Computed values

orthorhombic Ti₂WNbO₈ (#65), neutral O-site vacancy (VO) (next to 1 Nb and 2 Ti), calculated in a cell of 24 atoms | DFT (PBE) | density of states within about 0.4 eV of the Fermi level 0.515 states/eV per atom
cubic Ni₃ZnO₄ (#221) | rigid-ion Morse (force field) (remark: not the ground state) | bulk modulus 194 GPa
trigonal Cr₂AgRb₂KO₈ (#164) | DFT (PBE) | density 3.697 g/cm³ | mean distance to the nearest neighbour 1.973 Å | lattice constant a 6.028 Å | lattice constant c 7.850 Å | mean distance from K to its nearest neighbour 3.030 Å | mean distance from Rb to its nearest neighbour 2.766 Å
β-Sn3N4 (P63/m) | SevenNet-0 (machine-learned potential) | elastic constant C44 19.61 GPa | Poisson's ratio (Hill average) 0.373 | Vickers hardness (empirical estimate) 4.290 GPa | longitudinal speed of sound in a polycrystal 5.001 km/s | transverse speed of sound in a polycrystal 2.249 km/s | elastic Debye temperature 291.4 K; vs expt.: Sn3N4 (Fd-3m): nanoindentation hardness = 13 GPa (polycrystal, load 0.003 N, nanoindentation)
MnSe (R-3m) | DFT (PBEsol) | lattice constant a 3.754 Å | lattice constant c 9.142 Å
hexagonal ZnCdMgTe₃ (#186), (101̄0)-oriented surface, t_film = 3.9 Å | DFT (PBEsol) | surface energy 0.3 J/m²
hexagonal Ga₂Sr (#191) | DFT (PBEsol) | density of states within about 0.4 eV of the Fermi level 0.464 states/eV per atom
hexagonal InTe (#194), nanosheet, 3-layer stack | HSE06 hybrid DFT | electron affinity 4.0 eV
CuHfZr (C2/m) | SevenNet-l3i5 (machine-learned potential) (remark: doubtful: it relaxed to a cell whose proportions differ from the given one's by over 8%) | bulk modulus 94 GPa
SnIn, film with its surfaces parallel to the (010) planes, ~10 Å thick ({110} of the parent cubic lattice), outermost In replaced by Tl | DFT (PBEsol) | mean distance to the nearest neighbour 3.153 Å | height between the outermost atoms 8.423 Å | distance from a replaced site to the nearest atom of the rest of the film 3.283 Å
tetragonal AlBSb₂ (#115) | SCAN (remark: doubtful: so small a gap may close between the k-points) | calculated band gap 0.1 eV
B20 OsSi, (001)-oriented surface, t_film = 7.1 Å | PET-MAD-S 1.6 (machine-learned potential) | surface energy 3.0 J/m²